DFT results

[DFT-PBEsol] Hf3Si3N8 [P-6], on the lattice of Ge3Si3N8: electron band mass = 0.44 m0
[GFN1-xTB (tight binding)] In4P3As [Cm], -0.5% biaxial strain in the (010) plane: cell volume per atom = 26.8 Å^3/atom
[DFT-PBE] defect chalcopyrite zinc indium selenide: electron band mass = 0.12 m0
[DFT-PBE] Ga5ScN6 [Cm]: electron band mass = 0.19 m0
[DFT-PBE] Pt2LiAg3H4 [C2] (remark: doubtful: it includes the strain energy of another functional's geometry): ΔEf = -0.02 eV/atom
[DFT (LDA)] Ge3C2S2 [P3], (0001)-plane biaxial strain: +3%: electronic density of states near the Fermi level (within about 0.4 eV) = 0.176 states/eV per atom
[GFN1-xTB (tight binding)] ordered Mg0.5Cd0.5Ga2O4 [F-43m], under uniaxial strain of -1% in the [110] direction: energy difference ΔE with respect to the unstrained lattice = 0.322 meV atom⁻¹, uniaxial stress σ (positive in tension) = -0.853 GPa
[DFT-PBEsol] TaSbO5 [P2/m]: a-axis lattice constant = 6.258 Å, unit-cell edge length b = 3.778 Å, c lattice constant = 7.277 Å, density ρ = 7.400 g/cm³, mean nearest-neighbour distance = 1.948 Å, β (conventional cell) = 93.08 °
[DFT-r2SCAN] KScZr2O6 [Pmm2]: ΔEf = -3.30 eV/atom
[GW (G₀W₀@PBE)] α-GeTe [R3m]: computed energy gap = 0.80 eV; vs observed: optical gap = 0.5 eV
[DFT-PBEsol] SnCaGe2 [P4/mmm]: cell volume per atom = 21.6 Å^3/atom
[DFT-PBEsol] NiHfSi [F-43m], at 8 GPa: minimum optical phonon frequency ω_min at the Γ point (imaginary modes negative) = 265.6 cm^-1
[DFT-PBE] cubic calcium fluoride: ΔEf = -3.97 eV/atom; vs observed: formation enthalpy = -1228 kJ/mol (fluorite, 298.15 K)
[DFT-PBE] distrontium cuprate (Sr2CuO3) [Immm]: longest Cu bond length in the first coordination shell = 1.989 Å
[DFT-PBEsol] Zn2Th [P6/mmm] (remark: without LO-TO splitting): highest-frequency Γ mode without LO–TO splitting = 195 cm^-1
[MACE-MPA-0 (machine-learned potential)] AlCrWC [P6_3mc]: minimum optical phonon frequency ω_min at the Γ point (imaginary modes negative) = 62.25 cm^-1
[DFT-PBE] Fe2CaPbO6 [P4/mmm]: ΔEf = -1.54 eV/atom
[DFT-PBEsol] AlGa5P5Sb [P3m1], with the lattice vectors of Ga5AlAs5Sb: mean nearest-neighbour distance = 2.457 Å, mean bond length between the P site and its 4 nearest neighbours = 2.458 Å
[DFT-PBE] AgK5S3 [P-62m] (remark: doubtful: it includes the strain energy of another functional's geometry): ΔEf = -0.82 eV/atom
[MACE-MPA-0 (machine-learned potential)] Cu4SiP10 [R3m]: bulk modulus B0 = 76 GPa
[PET-OMat-S (machine-learned potential)] Mo2WSi6 [C222], (010)-plane biaxial strain: +0.5%: cell volume per atom = 13.7 Å^3/atom
[rigid-ion Morse (force field)] zinc metasilicate ilmenite: bulk modulus B0 = 199 GPa; vs observed: bulk modulus = 216 GPa (powder, static compression to 12 GPa)
[DFT-PBE] molybdenum mononitride (MoN) [P6_3/mmc], under uniaxial strain of +0.8% in the [11-20] direction: electronic density of states near the Fermi level (within about 0.2 eV) = 0.386 states/eV per atom
[DFT (LDA)] MnSe [P63/mmc]: cell volume per atom = 17.3 Å^3/atom; vs observed: MnSe (P63mc): volume = 24.70 Å³/atom (diffraction)
[PET-OMAD-S+D3(BJ) (machine-learned potential)] CdZn2Te3 [C2221]: bulk modulus B0 = 51 GPa
[PBEsol+D3(BJ)] ordered Cd0.5Zn0.5Te [P3m1]: cell volume per atom = 30.5 Å^3/atom
[rev-vdW-DF2] Sc2GeSb2Se7 [P-3m1], +1.5% biaxial strain in the (0001) plane, other dimensions held: mean nearest-neighbour distance = 2.777 Å, minimum distance from Sc to its nearest neighbors = 2.640 Å, longest Sc bond length in the first coordination shell = 2.903 Å
[DFT-PBEsol] B-V2O5 [C2/c]: computed direct gap Eg,dir = 1.400 eV; vs observed: V2O5 (Pmmn): smallest direct gap = 2.3 eV (powder, diffuse reflectance)
[DFT-PBEsol] AuCoFe2 [P4/mmm]: electronic density of states near the Fermi level (within about 0.2 eV) = 1.003 states/eV per atom, average Fermi velocity = 2.753 10⁵ m/s, spin polarization P close to the Fermi level = -67.86 %, maximum spin magnetic moment on a single atom = 2.705 Bohr magnetons
[PET-OMAD-S (machine-learned potential)] ZrSi2CGe2 [Cm]: cell volume per atom = 17.7 Å^3/atom
[PBE+D3(BJ)] β-gallium(II) selenide, initial space group P63/mmc: modulus of rigidity (Hill average) = 18.78 GPa, Hill-averaged Young's modulus = 46.83 GPa, energy per atom referenced to the R3m structure = 1.01 meV atom⁻¹
[DFT-r2SCAN] antimony arsenide (SbAs) [Pm-3m]: density ρ = 7.186 g/cm³, mean nearest-neighbour distance = 3.091 Å, a-axis lattice constant = 3.569 Å, mean bond length between the As site and its 8 nearest neighbours = 3.091 Å; vs observed: SbAs (allemontite, R-3m): density = 6 g/cm³